{"formula": "ScAl3N4", "sg": "Amm2", "case": "+2% biaxial strain in the (010) plane", "xc": "GGA-PBEsol", "cell volume per atom [Å³/atom]": 11.7}
{"formula": "cubic intermetallic SrScIr₄", "sg": "#216", "xc": "HISS", "cell volume per atom [Å³/atom]": 17.5}
{"formula": "orthorhombic intermetallic IrCu₂Al₄", "sg": "#65", "xc": "r²SCAN+SOC", "cell volume per atom [Å³/atom]": 14.3}
{"formula": "BaCd2Sb", "sg": "P4mm", "xc": "HSE", "cell volume per atom [Å³/atom]": 33.3}
{"formula": "orthorhombic intermetallic Ir₆Zn₃ZrAl₂", "sg": "#71", "case": "biaxial ε∥ = +1.5%, (100) plane", "xc": "r²SCAN", "cell volume per atom [Å³/atom]": 14.4}
{"formula": "hexagonal C₂SiTi", "sg": "#186", "case": "biaxial ε∥ = -4.5%, (10-10) plane", "xc": "GGA-PBEsol", "cell volume per atom [Å³/atom]": 10.9}
{"formula": "tetragonal calcium cobalt germanide (CaCo₂Ge₂)", "sg": "#139", "xc": "SOGGA", "cell volume per atom [Å³/atom]": 15.5}
{"formula": "Al2MoNi", "sg": "Cmmm", "xc": "SG4", "cell volume per atom [Å³/atom]": 13.3}
{"formula": "trigonal intermetallic Ni₉CdIn₂", "sg": "#164", "xc": "MACE-MPA-0 (machine-learned potential)", "cell volume per atom [Å³/atom]": 13.1}
{"formula": "rhombohedral titanium carbide (Ti₃C₂)", "sg": "#166", "xc": "TM", "cell volume per atom [Å³/atom]": 12.0}
{"formula": "Zn3C", "sg": "R-3m", "xc": "BEEF-vdW", "cell volume per atom [Å³/atom]": 14.9}
{"formula": "monoclinic Al₃BNP₃", "sg": "#8", "xc": "GGA-PBEsol", "cell volume per atom [Å³/atom]": 15.5}
{"formula": "triclinic Ge₇Si₄Sn", "sg": "#1", "case": "biaxial ε∥ = +1.6%, (001) plane", "xc": "DFT-LDA", "cell volume per atom [Å³/atom]": 22.7}
{"formula": "monoclinic S₂Sb₂Te", "sg": "#12", "xc": "optB86b-vdW", "cell volume per atom [Å³/atom]": 26.9}
{"formula": "monoclinic AuP₃Si₂Sr", "sg": "#11", "xc": "HSE", "cell volume per atom [Å³/atom]": 22.4}
{"formula": "rhombohedral STeV", "sg": "#166", "xc": "rVV10", "cell volume per atom [Å³/atom]": 22.6}
{"formula": "hexagonal C₃SeZn₃", "sg": "#187", "xc": "optB88-vdW", "cell volume per atom [Å³/atom]": 13.6}
{"formula": "B1 indium nitride", "xc": "SevenNet-0 (machine-learned potential)", "cell volume per atom [Å³/atom]": 13.1, "observed": "InN (P63mc): volume = 15.39 Å³/atom (diffraction)"}
{"formula": "tetragonal iron disilicide", "sg": "#140", "xc": "OFR2", "remark": "not the ground state", "cell volume per atom [Å³/atom]": 12.1, "observed": "FeSi2 (P4/mmm): volume = 12.88 Å³/atom (diffraction)"}
{"formula": "cubic intermetallic Co₄Ti₃Al", "sg": "#229", "xc": "PET-OMat-S (machine-learned potential)", "cell volume per atom [Å³/atom]": 12.9}
{"formula": "SnSiO4", "sg": "Cmmm", "case": "+2% uniaxial strain along [001]", "xc": "rigid-ion Morse (force field)", "cell volume per atom [Å³/atom]": 10.2}
{"formula": "ScSbO3", "sg": "R3m", "xc": "GGA-PBEsol", "cell volume per atom [Å³/atom]": 14.5}
{"formula": "tetragonal lutetium titanium indium carbide (LuTi₂InC)", "sg": "#123", "xc": "PET-OMat-S (machine-learned potential)", "cell volume per atom [Å³/atom]": 17.4}
{"formula": "hexagonal xenon", "sg": "#194", "xc": "HSE06+D3", "cell volume per atom [Å³/atom]": 72.3}
{"formula": "monoclinic At₄La₄SSe₃", "sg": "#8", "xc": "rVV10", "cell volume per atom [Å³/atom]": 38.6}
{"formula": "Zn2Pb2SnS5", "sg": "R3m", "xc": "GGA-PBEsol", "cell volume per atom [Å³/atom]": 21.2}
{"formula": "orthorhombic Al₃IrRh₂Ru₃Ti₃", "sg": "#44", "xc": "BEEF-vdW", "cell volume per atom [Å³/atom]": 14.2}
{"formula": "Ba2YO3F", "sg": "P4/nmm", "xc": "r²SCAN", "cell volume per atom [Å³/atom]": 18.6}
{"formula": "tetragonal magnesium zinc oxide (MgZnO₂)", "sg": "#123", "case": "+3% uniaxial deformation along [110]", "xc": "BEEF-vdW", "cell volume per atom [Å³/atom]": 10.2}
{"formula": "orthorhombic intermetallic CaLaRhNi", "sg": "#38", "xc": "MACE-MPA-0 (machine-learned potential)", "cell volume per atom [Å³/atom]": 23.2}
{"formula": "pyrite FeS2", "sg": "Pa-3", "case": "at 5 GPa", "xc": "GGA-PBEsol", "cell volume per atom [Å³/atom]": 12.3, "observed": "FeS2 (Pa-3) at ambient pressure: volume = 13.25 Å³/atom (295 K, diffraction)"}
{"formula": "NiAlGe", "sg": "F-43m", "xc": "SevenNet-l3i5 (machine-learned potential)", "cell volume per atom [Å³/atom]": 14.9}